Volume, by material and method

C3H6KO7P (P212121). Calculations give 10.64 Å³/atom with r2SCAN+rVV10. Measurements give 11.18 Å³/atom (297 K, diffraction).

CeAu2In4 (Pnma). Calculations give 23.21 Å³/atom with DFT (r2SCAN). Measurements give 22.78 Å³/atom (293 K, diffraction).

CuAu I. Calculations give 14.82 Å³/atom with hybrid DFT (HSE06), 13.78 Å³/atom with DFT (LDA), 15 Å³/atom with DFT (PBE), 14.53 Å³/atom with DFT (r2SCAN) and 14.21 Å³/atom with DFT (PBEsol). Measurements give 14.39 Å³/atom (diffraction).

Na6(SO4)2ClF (Fm-3m). Calculations give 14.21 Å³/atom with DFT (PBEsol), 14.3 Å³/atom with PBE+D4, 14.31 Å³/atom with hybrid DFT (HSE06), 14.75 Å³/atom with SevenNet-l3i5 (machine-learned potential) and 14.04 Å³/atom with DFT (r2SCAN). In the lab it is 14.19 Å³/atom (diffraction).

In2Te3 (F-43m). Calculations give 35 Å³/atom with vdW-DF-C09, 37.25 Å³/atom with rVV10, 35.96 Å³/atom with r2SCAN+D3(BJ), 38.81 Å³/atom with BEEF-vdW and 35.82 Å³/atom with r2SCAN+rVV10. Measurements give 35.18 Å³/atom (diffraction).

C16H26N2S2 (P-1). Calculations give 8.8 Å³/atom with r2SCAN+rVV10. Experiment gives 9.67 Å³/atom (293 K, diffraction).

Mg2BN2Cl (Pbca). Calculations give 14.25 Å³/atom with DFT (r2SCAN). Measurements give 14.26 Å³/atom (diffraction).

cuprite Cu2O. Calculations give 12.19 Å³/atom with DFT (LDA), 12.58 Å³/atom with HSE06+D3, 12.91 Å³/atom with PBE+D4, 12.83 Å³/atom with rSCAN and 12.78 Å³/atom with DFT (r2SCAN). Experiment gives 12.97 Å³/atom (diffraction) and 12.96 Å³/atom (diffraction).

SbP2O7 (P21/c). Calculations give 13.31 Å³/atom with DFT (r2SCAN). Measurements give 13.17 Å³/atom (diffraction).

C6H3O2NCl2 (P-1). Calculations give 12.34 Å³/atom with r2SCAN+rVV10. Measurements give 12.94 Å³/atom (150 K, diffraction).

C14H8Br2 (C2/c). Calculations give 10.96 Å³/atom with r2SCAN+rVV10. In the lab it is 11.50 Å³/atom (223 K, diffraction).

Fe3F8·2H2O (C2/m). Calculations give 10.88 Å³/atom with r2SCAN+U. Measurements give 11.03 Å³/atom (diffraction).